First-principles data

When KBeP (space group P-6m2) is calculated with HSE06, the calculated smallest valence-to-conduction band gap at the same k-point is 2.087 eV. We ran GW (G0W0 from HSE06) on Cu2ZnSiSe2Te2 (space group Fmm2) and found that its calculated smallest valence-to-conduction band gap at the same k-point is 1.141 eV. Experiment gives AlN (F-43m) a smallest direct gap of 5.93 eV (film, spectroscopic ellipsometry). We ran mBEEF on 3C-aluminum nitride (-1.5% (001) biaxial strain) and found that its calculated smallest valence-to-conduction band gap at the same k-point is 5.186 eV. As measured, unstrained In2O3 (cubic bixbyite, Ia-3) has an optical gap of 3.75 eV. We ran rev-vdW-DF2 on In2O3 (space group Pbcn) (+3% biaxial strain in the (001) plane) and found that its calculated smallest valence-to-conduction band gap at the same k-point is 0.701 eV. When BeCdZn2Te4 (space group R3m) is calculated with HSE06, the calculated smallest valence-to-conduction band gap at the same k-point is 2.027 eV. When Bi4Se3O4 (space group Amm2) is calculated with LAK, the calculated smallest valence-to-conduction band gap at the same k-point is 1.493 eV. We ran r2SCAN+D3(BJ) on Na5CuSb2 (space group R-3m) and found that its calculated smallest valence-to-conduction band gap at the same k-point is 1.350 eV. When Na2ThAs2 (space group P-3m1) (-1.2% (11-20) biaxial strain) is calculated with r2SCAN+SOC, the calculated smallest valence-to-conduction band gap at the same k-point is 1.824 eV. We ran HISS+SOC on ScTaN2O (space group Pmc21) and found that its calculated smallest valence-to-conduction band gap at the same k-point is 3.600 eV. When ZrPbO4 (space group Cmmm) is calculated with r2SCAN, the calculated smallest valence-to-conduction band gap at the same k-point is 1.382 eV. We ran HSE06 on monoclinic zinc tungstate (uniaxial ε_[010] = +2%, ε_⊥ = 0) and found that its calculated smallest valence-to-conduction band gap at the same k-point is 4.539 eV, its E(ε) − E(0) is 2.342 meV atom⁻¹ and its uniaxial stress σ (positive in tension) is 3.324 GPa. When PdPbF6 (space group R-3m) is calculated with evGW0@PBEsol, the calculated smallest valence-to-conduction band gap at the same k-point is 4.760 eV.